Computed values

Ge4 Ni1 Ru1 (space group No. 166), biaxially strained by -1% in the (10$\bar{1}$0) plane
functional: DFT (PBEsol)
volume: 16 Å³ per atom

Mo1 S1 Se1 (space group No. 187)
functional: rev-vdW-DF2
hole mass (harmonic mean over directions): 0.850 m_e

Ba1 Hf2 O6 Sr1 (space group No. 123)
functional: mBJ
electron effective mass: 0.55 electron masses

Co2 Ni4 Pd1 Pt1 (space group No. 47)
functional: EAM (force field)
remark: without LO-TO splitting
highest zone-center phonon: 282 cm⁻¹

Cd1 Mg1 O4 Zn2 (space group No. 156), biaxially strained by -1% in the (11$\bar{2}$0) plane
functional: MACE-MPA-0 (machine-learned potential)
volume: 13 Å³ per atom

Nb1 Sb1 Se2 Te2 (space group No. 187)
functional: PBE+D3(BJ)
volume: 24 Å³ per atom

cubic AlSb, biaxially strained by -1.5% in the (001) plane
functional: DFT (LDA)
remark: without LO-TO splitting
highest zone-center phonon: 324 cm⁻¹
lab value: unstrained AlSb (F-43m): highest zone-centre phonon = 319 cm⁻¹ (infrared reststrahlen reflectivity)

Eu1 Fe10 Mo2 (space group No. 71)
functional: PBE+U
volume: 14 Å³ per atom

Ge5 Si1 (space group No. 44), biaxially strained by +1.5% in the (001) plane
functional: DFT (r2SCAN)
remark: doubtful
electron effective mass: 0.13 electron masses

Mo2CoS4 (space group C2/m), -1% biaxial strain in the (010) plane
functional: GFN1-xTB (tight binding)
volume: 16 Å³ per atom
lab value: unstrained Mo2CoS4 (C2/m): volume = 15.82 Å³/atom (diffraction)

NaCl-type MgTe, biaxially strained by +1.5% in the (001) plane
functional: WC
volume: 26 Å³ per atom
lab value: unstrained MgTe (P63mc): volume = 33.00 Å³/atom (diffraction)

LiZnPS4 (space group I-4)
functional: DFT (PBEsol)
remark: without LO-TO splitting
highest zone-center phonon: 543 cm⁻¹

Cl1 Cu2 F1 (space group No. 123), at a pressure of 2 GPa
functional: DFT (PBEsol)
remark: doubtful
density of states within about 0.2 eV of the Fermi level: 0.048 states/eV per atom

InGa3PSb3 (space group R3m)
functional: PET-OMAD-S (machine-learned potential)
elastic constant C44: 23.44 GPa
Poisson's ratio (Hill average): 0.290
Vickers hardness (empirical estimate): 3.855 GPa
longitudinal speed of sound in a polycrystal: 3.995 km/s
transverse speed of sound in a polycrystal: 2.171 km/s
elastic Debye temperature: 238.6 K

rutile PdO$_{2}$, at a pressure of 2 GPa
functional: DFT (PBEsol)
density of states within about 0.2 eV of the Fermi level: 0.851 states/eV per atom

Cu1 O5 Se2 (space group No. 15)
functional: r2SCAN+D3(BJ)
remark: not the ground state; doubtful
magnetic moment: 0.1 μB per atom

O3 Pb1 Zr1 (space group No. 99), biaxially strained by -0.75% in the (001) plane
functional: DFT (PBE)
lowest optical phonon at the zone centre (negative if imaginary): -43.34 cm⁻¹
mean electronic relative permittivity: 5.987
lab value: unstrained O3 Pb1 Zr1 (Pbam): electronic permittivity = 4.8

Al6 Co5 Pd1 (space group No. 12)
functional: DFT (PBEsol)
density of states within about 0.4 eV of the Fermi level: 0.515 states/eV per atom
spin polarisation near the Fermi level: 14.91 %
largest spin moment on one atom: 0.253 μB

Mo2Pt3 (space group P-3m1), on the lattice of Mo2Ru3
functional: vdW-DF-C09
density of states within about 0.2 eV of the Fermi level: 1.303 states/eV per atom

Ge1 O3 Sn1 (space group No. 38)
functional: SevenNet-0 (machine-learned potential)
volume: 14 Å³ per atom

InAlSb2 (space group P-4m2), -1% uniaxial strain along [100]
functional: PBE+D3(BJ)
lowest optical phonon at the zone centre (negative if imaginary): 47.15 cm⁻¹

Cd1 Mg1 S4 Zn2 (space group No. 6)
functional: PET-MAD-S 1.6 (machine-learned potential)
lowest optical phonon at the zone centre (negative if imaginary): 57.98 cm⁻¹

Co1 Cu1 W1 (space group No. 151)
functional: EAM (force field)
volume: 13 Å³ per atom

NiAs-type TiS, biaxially strained by +0.75% in the (0001) plane
functional: DFT (LDA)
volume: 14 Å³ per atom
lab value: unstrained TiS (P63/mmc): volume = 15.18 Å³/atom (diffraction)

As3 Ga4 P1 (space group No. 121)
functional: DFT (r2SCAN)
formation energy: -0.5 eV per atom

Br6 P1 Tl3 (space group No. 225), at a pressure of 1 GPa
functional: DFT (LDA)
theoretical band gap: 0.0 eV

Mg1 Se3 Zn2 (space group No. 156)
functional: DFT (PBEsol)
theoretical band gap: 1.4 eV

Zr3VN (space group Cmcm)
functional: DFT (PBE)
density: 6.495 g/cm³
mean distance to the nearest neighbour: 2.395 Å
lattice constant a: 3.303 Å
lattice constant b: 11.87 Å
lattice constant c: 8.834 Å
mean distance from the V site to its 8 nearest neighbours: 2.889 Å

C1 Si1 (space group No. 187), uniaxial [1$\bar{1}$00] strain of +1%
functional: r2SCAN+rVV10
remark: doubtful
hole mass (harmonic mean over directions): 0.751 m_e
lab value: unstrained C1 Si1 (phase not stated): hole mass = 1 m_e (mean value)

Sn3PtSe8 (space group P-3m1)
functional: rVV10
lattice constant a: 3.909 Å
lattice constant c: 23.16 Å
density: 6.410 g/cm³
mean distance to the nearest neighbour: 2.732 Å

O6 Si2 Ti1 (space group No. 5), biaxially strained by -2.4% in the (001) plane
functional: PBE0
theoretical band gap: 6.9 eV

Ac1 Br3 (space group No. 176)
functional: DFT (PBEsol)
volume: 33 Å³ per atom
lab value: volume = 33.06 Å³/atom (diffraction)